First-principles data

A (13-1)-oriented surface of monoclinic copper tin antimonide CuSn2Sb3 (No. 9) was studied in r2SCAN, where its E_surf equals 0.50 J m-2.

trigonal scandium magnesium oxide Sc9Mg3O2 (No. 164) was studied in r²SCAN+rVV10, where its bulk elastic modulus equals 74 GPa.

Within Boltzmann equation in r²SCAN, rhombohedral Ca3TeO6 (No. 148) is found to have a relative coherence contribution to the lattice thermal conductivity at 300 K (BTE, r2SCAN) of 4.16 %, a lattice thermal conductivity anisotropy ratio κ_max/κ_min at 300 K (BTE, r2SCAN) of 1.08, a minimum principal component of κph(300 K) from the BTE at the r²SCAN level of 8.47 W/(m K), a mean phonon Γ/ω (r2SCAN, 300 K) of 1.4 % and a r2SCAN direction-averaged lattice thermal conductivity κL at 300 K of 8.93 W/(m K).

1T-TiSe2 (P-3m1) was studied in r²SCAN+rVV10, where its density ρ equals 5.17 g/cm³, its energy above the convex hull of competing phases equals -41 meV per atom, its cohesive energy equals 4.74 eV per atom and its electronic density of states at the Fermi level N(EF) equals 0.18 per eV per atom. Measurements on it find a density of 5.26 g/cm³ (hexagonal) and a cohesive energy of 4.49 eV per atom (heats of formation).

Within Boltzmann equation in r²SCAN, with Mg's mass set to 88.8, tetragonal silver magnesium gallium telluride AgMg2GaTe4 (No. 121) (temperature: 300, mass of: Mg, mass: 88.8) is found to have an average lattice thermal conductivity at 300 K (BTE, r2SCAN) with the atomic mass of one element changed of 2.72 W/(m K), a lattice thermal conductivity along the most conductive direction at 300 K (BTE, r2SCAN, atomic mass of one element changed) of 2.78 W/(m K), a r2SCAN BTE phonon thermal conductivity κph in the direction of poorest heat conduction at 300 K, with one element assigned a different mass of 2.69 W/(m K), a lattice thermal conductivity anisotropy κ_max/κ_min at 300 K with one element's mass changed (BTE, r2SCAN) of 1.03, a direction-averaged κL at 300 K without isotope scattering (r2SCAN phonon BTE, modified atomic mass for one element) of 2.75 W/(m K) and a mean relative phonon linewidth at 300 K (BTE, r2SCAN, one element's mass changed) of 1.83 %.

Within HSE06, BaSi4O9 (P-6c2) is found to have a computed direct band gap of 6.40 eV.

Within r2SCAN, Y4Ga2O (I4/mmm) is found to have a density ρ of 5.26 g/cm³, an energy above the convex hull of competing phases of 69 meV per atom, a cohesive energy of 4.89 eV per atom and an electronic density of states at the Fermi level N(EF) of 0.25 per eV per atom.

Within r²SCANh, hexagonal lutetium indium oxide LuInO3 (No. 185) (remark: without LO-TO splitting) is found to have a highest Γ-point phonon frequency of 658 cm-1.

Within phonons at Γ and the response to a field (r²SCAN), orthorhombic ordered Mg0.25Cd0.5Zn0.25O (No. 74) is found to have a total (electronic + ionic) dielectric constant passed to AMSET of 18.0 and an effective polar phonon energy of 63 meV.

Within r²SCANh, trigonal lutetium molybdenum oxide Lu2MoO6 (No. 150) is found to have a computed direct band gap of 3.57 eV, a density ρ of 7.88 g/cm³ and an energy above the convex hull of competing phases of 44 meV per atom.

Within ensemble Monte Carlo (on r²SCAN's valleys corrected by HSE06), monoclinic ordered ZnSiAs1.5P0.5 (No. 5) is found to have a (v_peak − vd(2E_peak))/v_peak for electrons of 10 %, a maximum of the electron velocity–field curve of 0.87 10⁷ cm/s, a field strength at which the electron drift velocity rises to 90% of its maximum of 57 kV/cm, an electron mobility parallel to the electric field (Monte Carlo) of 290 cm2/V·s, an average electron energy at 100 kV/cm of 0.240 eV and an average electron velocity over the first 50 nm at 100 kV/cm of 1.00 10⁷ cm/s.

monoclinic aluminum ruthenium oxide AlRuO4 (No. 14) was studied in HSE06, where its computed direct band gap equals 1.84 eV and its computed Eg^SOC equals 1.76 eV.

Nb4SiC3 MAX phase was studied in r²SCAN+rVV10, where its cell volume per atom equals 12.5 Å³ per atom.

Within r2SCAN, B1 YAs is found to have a cell volume per atom of 24.7 Å³ per atom. When it is measured, the volume is 24.21 Å³/atom (diffraction).

Within strained cells' levels (r²SCAN, without spin-orbit coupling), β-GaO(OH) (Pmn21) is found to have a deformation potential constant E1 for electrons of 7.9 eV.

A (010)-oriented surface of orthorhombic Fe-Ni compound Fe2Ni (No. 63) was studied in r2SCAN, where its E_surf equals 2.35 J m-2.

Within HSE06, rhombohedral CaSb2Te4 (No. 166) is found to have a computed bandgap of 0.87 eV.

Within phonons at Γ and the response to a field (r²SCAN+rVV10), orthorhombic lithium magnesium gallium selenide LiMg2GaSe4 (No. 31) (temperature: 900, bands: hse06, carriers: holes, doping: 19) is found to have a total (electronic + ionic) dielectric constant passed to AMSET of 7.2 and an effective polar phonon energy of 40 meV.

SrPt3O6 (Cmmm) was studied in Boltzmann equation in r²SCAN, where its relative coherence contribution to the lattice thermal conductivity at 300 K (BTE, r2SCAN) equals 0.34 %, its r2SCAN anisotropy ratio (max/min) of the lattice thermal conductivity κL at 300 K equals 1.29, its lowest directional κL at 300 K (r2SCAN) equals 33.95 W/(m K), its mean phonon Γ/ω (r2SCAN, 300 K) equals 0.5 % and its average κL at 300 K (BTE, r2SCAN) equals 38.51 W/(m K).

rhombohedral iridium germanide Ir2Ge3 (No. 167) was studied in r2SCAN, where its magnetic moment per atom equals 0.00 μB per atom.

LuAl(BO3)2 (R-3) was studied in r²SCAN, harmonic, where its softest optical mode frequency at the Γ point (r2SCAN, negative for an unstable mode) equals 141 cm-1, its r2SCAN wavenumber of the highest optical mode at Γ excluding the non-analytical term equals 1261 cm-1, its lowest cell-doubling phonon frequency (r2SCAN, negative if imaginary) equals 73 cm-1, its r2SCAN most negative phonon frequency (0 if no imaginary modes) equals 0 cm-1, its r²SCAN maximum phonon frequency ω_max equals 1412 cm-1 and its mean vibrational frequency from the r²SCAN functional equals 559 cm-1.

Within r²SCAN+U, with HSE06's ε∞, tetragonal lead vanadium oxide PbVO3 (No. 99) is found to have a static relative permittivity of 15.7.

Within G0W0 from r²SCAN, orthorhombic niobium germanide Nb2Ge (No. 62) is found to have an excited-electron lifetime at 2 eV from one-shot GW of 9.1 fs, a G₀W₀ IMFP for 2 eV electrons of 2.4 nm, a G₀W₀ IMFP for 5 eV electrons of 0.5 nm, a τh at 2 eV (G₀W₀) of 9.9 fs and an inelastic mean free path (IMFP) of 2 eV holes from G₀W₀ of 1.7 nm.

Within HSE06, tetragonal ordered Mg0.25Zn0.75Se (No. 121) is found to have a valence band complexity factor Nv*K* from HSE06 of 1.9, a mh* in the lightest direction (HSE06) of 0.78 m_e, a maximum effective mass of holes over all directions with the HSE06 hybrid functional of 0.78 m_e, a minimum vertical separation between the two highest valence bands near the VBM (HSE06) of 0.00 eV, an assured HSE06 complexity factor for holes of 1.9 and an assured DOS mass md* for holes from HSE06 of 1.20 m_e.

Within HSE06 with spin-orbit coupling where it matters, over all directions, tetragonal potassium zinc oxide K2Zn6O7 (No. 136) is found to have a conduction-band effective mass of 0.31 m_e.

rhombohedral cadmium gallium bismuth sulfide CdGa4Bi4S (No. 160) was studied in r²SCAN+rVV10, where its cell volume per atom equals 30.3 Å³ per atom.

Sc3Ni8Au (R3m) was studied in r2SCAN, where its maximum phonon frequency ω_max at the Gamma point (no NAC) equals 347 cm-1, its min. optical phonon freq. equals 86 cm-1 and its Sc vibrational wavenumber (in phase with its own images) equals 208.4 cm-1.

Within r²SCAN+U, tetragonal sodium gadolinium molybdenum oxide Na5GdMo4O16 (No. 88) is found to have a bulk elastic modulus of 55 GPa.

NiGeS (Pca21) was studied in r2SCAN, where its rigidity modulus equals 86 GPa and its E equals 210 GPa.

Within r²SCAN+rVV10, orthorhombic barium indium telluride BaIn2Te4 (No. 66) is found to have a bulk elastic modulus of 24 GPa.

A (011)-oriented surface of orthorhombic barium lutetium oxide Ba2Lu2O5 (No. 46) was studied in r2SCAN (remark: may be polar), where its E_surf equals 1.10 J m-2.

orthorhombic Ca7Ge3N2 (No. 65) was studied in HSE06, where its computed bandgap equals 0.00 eV.